r2SCAN+U gives MnF4 [P-421m] a mean atomic volume of 12 Å³/atom.
r2SCAN+U predicts that tetragonal NiMnF₆ [No. 87] has a mean atomic volume of 13 Å³/atom.
DFT-r2SCAN gives triclinic AgFe₂O₄ [No. 2] a mean atomic volume of 13 Å³/atom.
DFT-r2SCAN predicts that KBaLu3O6 [C2] has a mean atomic volume of 17 Å³/atom.
Measurements on CsAgCl3 (I4/mmm) find a volume of 28.23 Å³/atom (diffraction). r2SCANh gives tetragonal CsAgCl₃ [No. 139] a mean atomic volume of 29 Å³/atom.
In experiments on K4PbO3 (Pbca), the volume is 21.81 Å³/atom (diffraction). DFT-PBEsol predicts that triclinic K₄PbO₃ [No. 2] has a mean atomic volume of 23 Å³/atom.
When MgCuAs (Pnma) is measured, the volume is 16.40 Å³/atom (diffraction). DFT-r2SCAN predicts that tetragonal MgCuAs [No. 129] has a mean atomic volume of 18 Å³/atom.
HSE06+D3 predicts that monoclinic LuBi₃O₄Se₂ [No. 8] has a mean atomic volume of 18 Å³/atom.
r2SCAN+U predicts that HgNiF5 [Immm] has a mean atomic volume of 14 Å³/atom.
Measurements on Na3PS4 (P-421c) find a volume of 21.44 Å³/atom (300 K, diffraction). DFT-r2SCAN gives α-sodium tetrathiophosphate a mean atomic volume of 21 Å³/atom.
r2SCAN+rVV10 gives orthorhombic Cs₂PdBi₂ [No. 63] a mean atomic volume of 39 Å³/atom.
r2SCAN+U predicts that tetragonal Cs₂MgNiO₄ [No. 82] has a mean atomic volume of 18 Å³/atom.